DFT results

Crystal	Space group	Case	Theory	Remark	Result	experiment
tetragonal CaYPt₂	P4/mmm	+1.5% axial strain in the [001] direction	DFT-HSE06	-	volume 22 A^3/atom	-
tetragonal YTaGe	P4/nmm	constrained to the YZrGe lattice	DFT-r2SCAN	-	(ρλ)_c 35.95 10⁻¹⁶ Ω m²	-
monoclinic ordered In₀.₇₅Ga₀.₂₅P₀.₇₅As₀.₂₅	Pm	at p = 6 GPa	DFT-r2SCAN	without LO-TO splitting	top zone-centre optical mode 383 cm-1	-
BaTiN2	I-42d	-	r2SCAN+D3(BJ)	-	hole effective mass (harmonic mean over directions) 0.697 m₀	-
monoclinic TiVSi₂	P2/m	-	DFT (LDA)	doubtful: it includes the strain energy of another functional's geometry	E_f -0.5 eV per atom	-
tetragonal GaBP₂	P-4m2	+2.4% (110) biaxial strain, out-of-plane dimension fixed	DFT (LDA)	-	strain energy 15.32 meV/atom; ⟨σ∥⟩ (tension positive) 6.402 GPa	-
TiMnRhSi	F-43m	-	DFT-PBEsol	-	electron effective mass m* 0.54 m₀	-
tetragonal AgPtNiZn	I-4m2	-	DFT-PBEsol	-	elastic constant C13 160.8 GPa; elastic constant C33 230.2 GPa; elastic constant C44 65.74 GPa; directionally averaged bare plasma frequency 6.147 eV; ab-plane unscreened plasma frequency 6.064 eV; intraband plasma frequency ωp (E ∥ c) 6.311 eV	-
hexagonal AuSn	P6/mmm	-	TM	-	volume 23 A^3/atom	AuSn (P63/mmc): volume = 22.35 Å³/atom (diffraction)
PbSnSe2	P4/mmm	-	BEEF-vdW	-	volume 30 A^3/atom	-
cubic AlAsO₄	Fd-3m	-	AM05	-	hole effective mass (harmonic mean over directions) 1.541 m₀	-
monoclinic Sn₅PbAs₆	Cm	-	rVV10	without LO-TO splitting	top zone-centre optical mode 206 cm-1	-
orthorhombic RhIn₂	Cmc2₁	-1.5% axial strain in the [001] direction	DFT-r2SCAN	-	volume 22 A^3/atom	-
orthorhombic V₂TaSn	Cmcm	constrained to the Ti₂TaSn lattice	HISS	-	computed band gap 0.0 eV	-
Zr3SSe5	P3m1	at 2 GPa	GFN1-xTB (tight binding)	doubtful: it relaxed to a cell whose proportions differ from the given one's by over 8%	volume 23 A^3/atom	-
Pb6SiO8	F-43m	on the lattice of Sn6SiO8	DD-r2SCANH	-	computed lowest direct bandgap 3.667 eV; median energy of optical excitations 7.040 eV	-